With PBEsol+DMFT, we obtain for CaCo₂O₆ [P3̄1m] (+2.25% axial strain in the [112̄0] direction) a largest screened d-shell local moment in the paramagnetic phase of 1.368 μB, an instantaneous d-shell moment (maximum over sites) of 1.988 μB and a m*/m_band of 2.760. Calculations on CuYGe [P63mc] with HISS yield a mean density of states in a window of roughly ±0.2 eV centred on E_F of 0.154 states/eV per atom, a Hill-averaged shear modulus G_H of 50.98 GPa, a modulus of elasticity (Hill average) of 126.0 GPa, a stiffness matrix element C11 of 212.3 GPa, a stiffness matrix element C12 of 53.92 GPa and a stiffness matrix element C13 of 68.31 GPa. With LDA, we obtain for V₂AlC [R3m] a mean density of states in a window of roughly ±0.2 eV centred on E_F of 0.541 states/eV per atom and a Fermi-surface average of v_F of 3.187 10⁵ m/s. Calculations on HfZrSiGeO₈ [I4̄m2] with r2SCAN+D3(BJ)-ATM yield a mean electronic dielectric constant ε_∞ of 3.924, a polarization-averaged long-wavelength refractive index of 1.981 and an optical anisotropy Δn (n_e − n_o) of 0.072. Calculations on LaSbAs₂O₈ [I4̄] with PBEsol0 yield a highest Γ-point phonon frequency of the simulation cell of 849.0 cm⁻¹. Calculations on Mn₂FeZn [P4/mmm] with r²SCAN (remark: doubtful: it relaxed to a cell whose proportions differ from the given one's by over 8%) yield a volume of 13.6 Å3/atom. Calculations on In2PbCl6 [R3] with PBEsol yield a bulk modulus K of 9 GPa. Calculations on CaTe [P6₃/mmc] (at 1.5 GPa, starting from the NiAs-type structure) with r²SCAN yield an a-axis length of 4.399 Å, a c of 7.561 Å, a mass per unit volume of 4.395 g/cm³, an average nearest-neighbour interatomic distance of 3.166 Å and a smallest separation between any calcium atom and another atom of 3.166 Å. Measurements on CaTe (B1, Fm-3m) at ambient pressure find a density of 4.33 g/cm³. Calculations on SiGe [P3m1] with r²SCAN yield a computed minimum direct energy gap of 1.031 eV. Calculations on V₄CN [P3̄m1] with HSE06 yield a volume of 10.3 Å3/atom. With PBEsol, we obtain for GaAlSe₃ [Cc] a Debye characteristic temperature from elastic data of 245.4 K. Calculations on Ga₃AlAs₃N [Pmm2] (at the lattice parameters of Ga₃AlP₃N) with r2SCAN+rVV10 yield a mean density of states in a window of roughly ±0.2 eV centred on E_F of 0.028 states/eV per atom. Calculations on CaZn₃SeTe₃ [R3m] (-0.8% isotropic strain within the (0001) plane) with MACE-MPA-0 (machine-learned potential) yield a volume of 31.1 Å3/atom. With r²SCAN, we obtain for Y₄AgCd [P4/mmm] a volume of 28.2 Å3/atom. Calculations on BeAg₂TiS₄ [I4̄2m] (-1% axial strain in the [100] direction) with r²SCAN (remark: without LO-TO splitting) yield a maximum zone-center phonon frequency (no LO-TO splitting) of 478 cm⁻¹. Calculations on Al7N4Sb3 [R3m] with HSE06 yield a computed electronic band gap of 0.00 eV. Calculations on MnAs₂ [Pnnm] with PBEsol yield a mass per unit volume of 7.395 g/cm³, an average nearest-neighbour interatomic distance of 2.367 Å, an a-axis length of 5.346 Å, a lattice parameter b of 6.036 Å, a c of 2.850 Å and an average of the 3 shortest interatomic distances from the As site of 2.377 Å. Calculations on beta-Lu₂Si₂O₇ (at 8 gigapascals) with PBEsol yield a volume of 11.9 Å3/atom. Measurements on Lu2Si2O7 (C2/m) at ambient pressure find a volume of 12.51 Å³/atom (293 K, diffraction). With optB86b-vdW, we obtain for Lu₃Se₂SF₃ [R32] a computed minimum direct energy gap of 1.747 eV. With vdW-DF2, we obtain for L12 Pt₃Mg a formation energy per atom of -0.65 eV per atom. When Pt3Mg (Pm-3m) is measured, the formation enthalpy is -0.461 eV per atom (at 298 K, by solution calorimetry). Calculations on BaSrLaRuO₆ [R3] (+1.5% axial strain in the [112̄0] direction) with HSE06 (remark: not the ground state; without LO-TO splitting) yield a maximum zone-center phonon frequency (no LO-TO splitting) of 745 cm⁻¹. Calculations on NiCo2Si2 [P3m1] (on the lattice of NiCo2Ge2) with r²SCAN yield a product of resistivity and electron mean free path along the c direction of 18.99 10⁻¹⁶ Ω m². Calculations on zinc-blende HgS (+3% isotropic strain within the (001) plane) with PET-OMAD-S+D3(BJ) (machine-learned potential) yield a lowest ω_opt(Γ) (< 0 if imaginary) of 162.7 cm⁻¹. With PET-OMAD-S (machine-learned potential), we obtain for Zn₄SSe₃ [Cm] (-1.5% isotropic strain within the (001) plane) a volume of 21.2 Å3/atom. Calculations on Hg4SSe3 [R3m] with PBEsol yield a volume of 27.9 Å3/atom. With PBEsol+D3(BJ), we obtain for CdHgSe₂ [P3m1] (remark: doubtful: it includes the strain energy of another functional's geometry) a formation energy per atom of -0.28 eV per atom. Calculations on Cs4RbCuO2Te [P4/mmm] (+3.38% shear strain between [110] and [001]) with HSE06 yield a computed electronic band gap of 1.96 eV. Calculations on Ta₄Cr [R3̄m] (at the lattice parameters of V₄Cr) with r²SCAN yield a mean density of states in a window of roughly ±0.2 eV centred on E_F of 0.752 states/eV per atom. With r²SCAN, we obtain for RuPt₃Cu₂Al₆ [I4mm] a mass per unit volume of 9.863 g/cm³, an average nearest-neighbour interatomic distance of 2.561 Å, an a-axis length of 4.249 Å, a c of 18.19 Å, an average nearest-neighbor distance around Ru (CN = 14) of 2.769 Å and an average nearest-neighbor distance around Pt (CN = 14) of 2.810 Å. With r²SCAN, we obtain for Mg₂Zn₃CdS₂Se₄ [P1] (-1.5% isotropic strain within the (100) plane) a lowest ω_opt(Γ) (< 0 if imaginary) of 51.40 cm⁻¹. With PBEsol, we obtain for ZnCd₂Te₃ [Cmc2₁] a longitudinal wave velocity of the polycrystalline aggregate of 3.358 km s⁻¹, a polycrystalline transverse sound velocity of 1.677 km s⁻¹ and a Debye characteristic temperature from elastic data of 176.6 K. With PBEsol, we obtain for Ba₃STe₂ [P3̄m1] a stiffness matrix element C13 of 27.16 GPa, a stiffness matrix element C33 of 53.46 GPa, a stiffness matrix element C44 of 29.63 GPa, a Poisson's ratio (Hill) of 0.264, a longitudinal wave velocity of the polycrystalline aggregate of 3.525 km s⁻¹ and a polycrystalline transverse sound velocity of 1.997 km s⁻¹.